Computed values

According to r2SCAN+rVV10, NaErCl<sub>4</sub> [P2/c] has a volume of 26.1 Å3/atom.

In experiments on Y2MgCu2 (P4/mbm), the volume is 21.76 Å³/atom (diffraction). According to r2SCAN meta-GGA, Y<sub>2</sub>MgCu<sub>2</sub> [P4/mbm] has a volume of 21.6 Å3/atom.

According to r2SCAN meta-GGA, LaNi<sub>2</sub>Th<sub>2</sub>N<sub>5</sub> [Immm] has a volume of 13.8 Å3/atom.

At the r2SCAN meta-GGA level, K2Ge2O3 [I213] shows a volume of 18.4 Å3/atom.

In the lab, NiSbS (P213) shows a volume of 16.95 Å³/atom (diffraction). At the r2SCAN+rVV10 level, ullmannite (NiSbS) shows a volume of 17.2 Å3/atom.

At the r2SCAN+rVV10 level, Ce<sub>2</sub>N<sub>2</sub>Te [P-3m1] shows a volume of 20.1 Å3/atom.

When CuScS2 (P3m1) is measured, the volume is 18.40 Å³/atom (diffraction). According to r2SCAN+rVV10, CuScS<sub>2</sub> [P3m1] has a volume of 17.9 Å3/atom.

At the HSE06+D3 level, GeIBr [R-3m] shows a volume of 31.3 Å3/atom.